First-principles data

## ordered Ta0.75Nb0.25Al3 in No. 229
HSE06 results
calculated band gap: 0.0 eV

## Ga4Ni4Ru3FeMn4 in No. 215, +1.5% uniaxial strain along [111]
CHGNet 0.3.0 (machine-learned potential) results
cell volume per atom: 13 A^3/atom

## C28H24N2O4S4 in No. 2, at 1 GPa
r2SCAN+rVV10 results
cell volume per atom: 9 A^3/atom
observed: C28H24N2O4S4 (P-1) at ambient pressure: volume 10.78 Å³/atom (296 K, diffraction)

## Hf2In2O7 in No. 12
BLYP results
calculated band gap: 2.8 eV

## FeTaScGe2 in No. 12
r²SCAN results
bulk modulus K: 162 GPa

## ZnTiGa2 in P4/mmm, on the lattice of MgTiGa2
r²SCAN results
bulk modulus K: 77 GPa

## NbHf2S5Te in No. 156
r2SCAN+rVV10 results
calculated band gap: 0.0 eV

## CdHgMgS3 in No. 156
PET-OMAD-S+D3(BJ) (machine-learned potential) results
Voigt–Reuss–Hill shear modulus: 14.39 GPa
VRH-averaged elastic modulus E: 40.10 GPa
elastic tensor component C11: 87.93 GPa
elastic tensor component C12: 54.04 GPa
elastic tensor component C13: 47.71 GPa
elastic tensor component C33: 91.64 GPa

## SrCuO2 in Cmcm, +3.38% shear strain between [001] and [100]
PET-OMAD-S (machine-learned potential) results
E_strain: 1.615 meV per atom
tangential stress: 1.085 GPa

## SnPbS2 in No. 38
rVV10 results
cell volume per atom: 26 A^3/atom

## Ga2Ir3Fe in No. 123
WC results
magnetic moment per atom: 0.7 μB/atom

## ordered MoS0.5Te1.5 in No. 187, P3m1 order with 12% unlike pairs
PBE0 results
remark: doubtful: it includes the strain energy of another functional's geometry
energy relative to the P3m1 ordering with 22% unlike pairs: 11.86 meV per atom